DFT results

RaSrSTe in R3m, at the lattice parameters of BaSrSTe; DFT (r2SCAN) (remark: without LO-TO splitting); highest optical phonon frequency at Γ: 189 cm⁻¹
Cr2Mn in Cmcm, -0.8% equibiaxial strain in (010); CHGNet 0.3.0 (machine-learned potential) (remark: without LO-TO splitting); highest optical phonon frequency at Γ: 226 cm⁻¹
BaMgGeSe4 in P4/nbm; PET-OMAD-S+D3(BJ) (machine-learned potential) (remark: without LO-TO splitting); highest optical phonon frequency at Γ: 347 cm⁻¹
ScAl2B2N5 in Imm2; DFT-PBEsol (remark: without LO-TO splitting); highest optical phonon frequency at Γ: 925 cm⁻¹
WC-type niobium mononitride; PET-OMAD-S (machine-learned potential) (remark: without LO-TO splitting); highest optical phonon frequency at Γ: 539 cm⁻¹
Li2NaInI4 in P2/m; DFT (r2SCAN) (remark: without LO-TO splitting); highest optical phonon frequency at Γ: 215 cm⁻¹
BeAg2TiSe4 in I-4, at 2 GPa; hybrid DFT (HSE06) (remark: without LO-TO splitting); highest optical phonon frequency at Γ: 472 cm⁻¹
Mg5ScPd3Zn3 in Imm2; DFT-PBEsol (remark: without LO-TO splitting); highest optical phonon frequency at Γ: 288 cm⁻¹
Ce3CrN in Pm-3m; DFT-PBEsol (remark: doubtful; without LO-TO splitting); highest optical phonon frequency at Γ: 392 cm⁻¹
ZrV4W in F-43m; HISS (remark: without LO-TO splitting); highest optical phonon frequency at Γ: 303 cm⁻¹
NbWIr2 in Pmmm; DFT-PBEsol (remark: without LO-TO splitting); highest optical phonon frequency at Γ: 245 cm⁻¹
SrMgPt2Al in I-4m2; DFT-PBEsol (remark: without LO-TO splitting); highest optical phonon frequency at Γ: 313 cm⁻¹
2H-tungsten telluride, ε_[0001] = -1%, uniaxial; r2SCAN+rVV10 (remark: without LO-TO splitting); highest optical phonon frequency at Γ: 246 cm⁻¹
MgNbVO2F8 in Cm, ε_[100] = +3.6%, uniaxial; MACE-MPA-0+D3(BJ) (machine-learned potential) (remark: without LO-TO splitting); highest optical phonon frequency at Γ: 1059 cm⁻¹
Sr2SeH2 in I4/mmm, +4.5% shear strain between [110] and [001]; DFT (LDA) (remark: without LO-TO splitting); highest optical phonon frequency at Γ: 953 cm⁻¹
Sr2NbO4 in I4/mmm, ε_[110] = -1%, uniaxial; DFT (r2SCAN) (remark: without LO-TO splitting); highest optical phonon frequency at Γ: 639 cm⁻¹
Sc2AgAl in Cmcm; DFT-PBEsol (remark: without LO-TO splitting); highest optical phonon frequency at Γ: 315 cm⁻¹
InGaAlVAs4 in Pm, ε_[100] = +0.8%, uniaxial; SevenNet-0 (machine-learned potential) (remark: without LO-TO splitting); highest optical phonon frequency at Γ: 285 cm⁻¹
ordered In0.25Al0.75N in R3m; DFT (r2SCAN) (remark: without LO-TO splitting); highest optical phonon frequency at Γ: 845 cm⁻¹
ordered K0.5Li0.5O in P63/mmc; DFT-PBEsol (remark: without LO-TO splitting); highest optical phonon frequency at Γ: 891 cm⁻¹
ordered In0.4Al0.6N in I-4m2; DFT (r2SCAN) (remark: without LO-TO splitting); highest optical phonon frequency at Γ: 768 cm⁻¹
LuNi2Si2 in I4/mmm; DFT-PBEsol (remark: without LO-TO splitting); highest optical phonon frequency at Γ: 438 cm⁻¹
ordered In0.8Al0.2As0.6Sb0.4 in Imm2; PET-OMat-S (machine-learned potential) (remark: without LO-TO splitting); highest optical phonon frequency at Γ: 312 cm⁻¹
Zn2Si in Fm-3m, -2% equibiaxial strain in (001); PET-MAD-S 1.6 (machine-learned potential) (remark: without LO-TO splitting); highest optical phonon frequency at Γ: 231 cm⁻¹
Ca2ScIO6 in R3; LC-ωPBE (remark: without LO-TO splitting); highest optical phonon frequency at Γ: 750 cm⁻¹
thortveitite (scandium disilicate), external pressure of 6 GPa; DFT-PBEsol (remark: without LO-TO splitting); highest optical phonon frequency at Γ: 1164 cm⁻¹
YVS4 in P-1, external pressure of 1 GPa; HSE06+D3 (remark: without LO-TO splitting); highest optical phonon frequency at Γ: 556 cm⁻¹
LaSc2NSe2 in P-3m1; HISS (remark: without LO-TO splitting); highest optical phonon frequency at Γ: 418 cm⁻¹
zircon-type LuPO4 in I41/amd, at 8 GPa; DFT (r2SCAN) (remark: without LO-TO splitting); highest optical phonon frequency at Γ: 1111 cm⁻¹ [expt.: LuPO4 (I41/amd) at ambient pressure: highest zone-centre phonon = 1069 cm⁻¹ (single crystal, polarized micro-Raman at room temperature)]
laitakarite (Bi4Se3), +3% equibiaxial strain in (0001); SevenNet-0+D3(BJ) (machine-learned potential) (remark: without LO-TO splitting); highest optical phonon frequency at Γ: 144 cm⁻¹
NaCu2PSe4 in I-42m; vdW-DF-cx (remark: without LO-TO splitting); highest optical phonon frequency at Γ: 373 cm⁻¹
ordered In0.25Al0.5Ga0.25P0.5Sb0.5 in Pm; DFT (r2SCAN) (remark: without LO-TO splitting); highest optical phonon frequency at Γ: 432 cm⁻¹